Crystal	Space group	System	Functional	Result	observed
tetragonal BaSc2RuGe	P4/nmm	-	r2SCAN meta-GGA	net magnetization 0.00 Bohr magnetons per atom	-
Ba2Pd3PtTl2In2	P-4m2	(103) surface	r2SCAN meta-GGA	surface energy 0.73 J m⁻²	-
trigonal PdAu2	P-3m1	(0001) slab, slab: large	RPBE	adsorption energy of atomic oxygen at the GGA-RPBE level 2.79 eV; RPBE Ead(OOH) 4.66 eV; ΔE(*O) − ΔE(*OOH) (GGA-RPBE) -1.87 eV	-
tetragonal AgCu2SbSe4	I-42m	(102) slab	r2SCAN meta-GGA	surface energy 0.30 J m⁻²	-
Rb8FeSb7S16	C2	-	r2SCAN+rVV10	volume 31.6 A^3/atom	-
trigonal Cr2Ta2S7	P3	-	r2SCAN meta-GGA	enthalpy of formation -1.06 eV atom⁻¹	-
orthorhombic Au7In8Se16I	Pmm2	-	HSEsol	volume 28.9 A^3/atom	-
WSeS	Pm	-	vdW-DF3-opt2	theoretical band-gap energy 0.93 eV	WSeS (P3m1): optical gap 1.9 eV (film, 1 layer, 0 K, photoluminescence)